{"formula": "K2ThSe3", "sg": "C2/m", "xc": "r2SCAN meta-GGA", "heat of formation [eV per atom]": -1.87}
{"formula": "B2C2Y", "sg": "P4/mbm", "xc": "r2SCAN meta-GGA", "density [g cm⁻³]": 4.39, "E_compound − E_competing phases [meV per atom]": -48, "cohesion energy [eV per atom]": 6.88, "DOS at the Fermi level [per eV per atom]": 0.18}
{"formula": "iron orthovanadate", "sg": "P2/c", "xc": "DFT (PBE)", "total magnetic moment per atom [Bohr magnetons per atom]": 0.00}
{"formula": "Cd2H2PdRh", "sg": "P4/mmm", "xc": "r2SCAN meta-GGA", "bulk modulus B_0 [GPa]": 118}
{"formula": "Cs2PdI6", "sg": "Fm-3m", "xc": "r2SCAN meta-GGA", "density [g cm⁻³]": 4.93, "E_compound − E_competing phases [meV per atom]": -18, "cohesion energy [eV per atom]": 2.38}
{"formula": "KCoO2", "sg": "P41212", "xc": "a study of an altermagnet's splitting in HSE06 (with r2SCAN's k-mesh correction)", "remark": "from a coarse k-mesh", "average altermagnetic spin splitting (HSE06) [eV]": 0.027}
{"formula": "ArCuF", "sg": "P4/nmm", "xc": "r2SCAN+D4", "total magnetic moment per atom [Bohr magnetons per atom]": 0.00}
{"formula": "HgK2Te2", "sg": "I4/mmm", "xc": "r2SCAN+rVV10", "density [g cm⁻³]": 3.98, "E_compound − E_competing phases [meV per atom]": 67, "cohesion energy [eV per atom]": 2.34}
{"formula": "Ru2Si2Tb", "sg": "I4/mmm", "xc": "r2SCAN meta-GGA", "remark": "4f moments left out", "total magnetic moment per atom [Bohr magnetons per atom]": 0.00}
{"formula": "Al7InLa3Sr", "sg": "R3m", "xc": "r2SCAN meta-GGA", "total magnetic moment per atom [Bohr magnetons per atom]": 0.00}
{"formula": "CuF4H2", "sg": "P21/c", "xc": "r2SCAN+rVV10", "heat of formation [eV per atom]": -1.72}
{"formula": "Cl3I3O7S2", "sg": "P1", "xc": "r2SCAN+D4", "computed VBM–CBM gap [eV]": 1.88}
{"formula": "I2SV2", "sg": "I4mm", "xc": "r2SCAN+rVV10", "total magnetic moment per atom [Bohr magnetons per atom]": 0.00}
{"formula": "AlCuZr", "sg": "R-3m", "xc": "r2SCAN meta-GGA", "density [g cm⁻³]": 6.15, "cohesion energy [eV per atom]": 4.79, "DOS at the Fermi level [per eV per atom]": 0.53}
{"formula": "As4MoTi", "sg": "Cm", "xc": "DFT (PBE)", "V/N [Å³/atom]": 17.5}
{"formula": "F2Hg4S", "sg": "Pnn2", "xc": "r2SCAN+D4", "density [g cm⁻³]": 9.88, "E_compound − E_competing phases [meV per atom]": 51}
{"formula": "Be2FeO3", "sg": "Cm", "xc": "r2SCAN meta-GGA", "V/N [Å³/atom]": 8.2}
{"formula": "Mn2O6Th", "sg": "P-31m", "case": "double counting: following, kelvin: 600", "xc": "PBEsol+DMFT at 600 K", "magnetic-ion contribution to the states at the poorer edge of that gap [%]": 63}
{"formula": "CuMnP2S6", "sg": "C2", "xc": "r2SCAN+rVV10", "total magnetic moment per atom [Bohr magnetons per atom]": 0.00}
{"formula": "NaSnY", "sg": "P63/mmc", "xc": "optB86b-vdW", "density [g cm⁻³]": 4.84, "DOS at the Fermi level [per eV per atom]": 0.103}
{"formula": "cubic perovskite CsYbF3", "sg": "Pm-3m", "case": "U: 5, valence: 2", "xc": "r2SCAN+U, with Yb²⁺ and U = 5 eV", "r2SCAN+U energy of the highest occupied 4f state [eV]": 5.9}
{"formula": "BCr3O6", "sg": "Pnma", "xc": "PBEsol+DMFT at 600 K, paramagnetic", "largest DMFT instantaneous local moment m_inst along the spin quantisation axis [μB]": 3.06, "largest dynamically screened local magnetic moment along a single axis in the paramagnetic phase (DMFT) [μB]": 2.9, "paramagnetic DFT+DMFT gap [eV]": 2.4}
{"formula": "LaAl", "sg": "Cmcm", "xc": "r2SCAN meta-GGA", "heat of formation [eV per atom]": -0.41}
{"formula": "Be2Ir2U", "sg": "I4/mmm", "xc": "r2SCAN meta-GGA", "total magnetic moment per atom [Bohr magnetons per atom]": 0.46}
{"formula": "Cu2O7PV", "sg": "Cm", "xc": "DFT (PBEsol)", "total magnetic moment per atom [Bohr magnetons per atom]": 0.00}
{"formula": "F2Ni2O3Sr2", "sg": "Fmmm", "case": "transition: Néel", "xc": "r2SCAN linear response, mean field", "linear-response MFA antiferromagnetic transition temperature T_N [K]": 653}
{"formula": "B4NiNp", "sg": "P4/mmm", "xc": "r2SCAN meta-GGA", "heat of formation [eV per atom]": -0.56}
{"formula": "AgF6Ti", "sg": "P-1", "xc": "r2SCAN meta-GGA", "V/N [Å³/atom]": 13.8, "lab value": "volume = 14.10 Å³/atom (diffraction)"}
{"formula": "Fe2S2Tl", "sg": "Cmmm", "xc": "r2SCAN+rVV10", "density [g cm⁻³]": 6.59, "E_compound − E_competing phases [meV per atom]": 17, "cohesion energy [eV per atom]": 4.14, "DOS at the Fermi level [per eV per atom]": 0.16}
{"formula": "CaF5V", "sg": "C2/c", "xc": "DFT (PBE)", "max. atomic moment [μB]": 1.47, "volume magnetization μ_0M [T]": 0.00, "magnetic energy difference ΔE = E_other − E_FM (lowest-energy other order) [meV per magnetic atom]": -2}
{"formula": "CuLiNaSb", "sg": "F-43m", "xc": "HSE06 hybrid DFT", "heat of formation [eV per atom]": -0.40}
{"formula": "zinc metavanadate", "sg": "C2221", "xc": "r2SCAN+U", "total magnetic moment per atom [Bohr magnetons per atom]": 0.00}